First-principles data

We ran PET-OMAD-S (machine-learned potential) on ScPd2Cu (space group P4/mmm) (remark: without LO-TO splitting) and found that its highest Γ-point phonon frequency is 233 cm⁻¹.
When NiAs2 (space group C2/c) is calculated with DFT (r2SCAN) (remark: without LO-TO splitting), the highest Γ-point phonon frequency is 318 cm⁻¹.
We ran DFT (r2SCAN) on CsCl-type cesium iodide (space group Pm-3m) (at 2 GPa) (remark: without LO-TO splitting) and found that its highest Γ-point phonon frequency is 78 cm⁻¹. When CsI (Pm-3m) at ambient pressure is measured, the highest zone-centre phonon is 63.7 cm⁻¹ (give or take 1.7).
When Ga4PAs2Sb (space group Pmm2) is calculated with DFT-PBEsol (remark: without LO-TO splitting), the highest Γ-point phonon frequency is 349 cm⁻¹.
We ran DFT (r2SCAN) on Li₃H₃N₂ (space group Pm) (remark: without LO-TO splitting) and found that its highest Γ-point phonon frequency is 3465 cm⁻¹.
When Ag₂RbH₂F (space group I4/mmm) is calculated with DFT-PBEsol (remark: without LO-TO splitting), the highest Γ-point phonon frequency is 1467 cm⁻¹.
We ran SevenNet-0 (machine-learned potential) on Ti₂Hf₂C₃ (space group I4/mmm) (remark: without LO-TO splitting) and found that its highest Γ-point phonon frequency is 728 cm⁻¹.
When Ba2OsBiO6 (space group R-3) (at 6 GPa) is calculated with DFT (r2SCAN) (remark: not the ground state; without LO-TO splitting), the highest Γ-point phonon frequency is 769 cm⁻¹.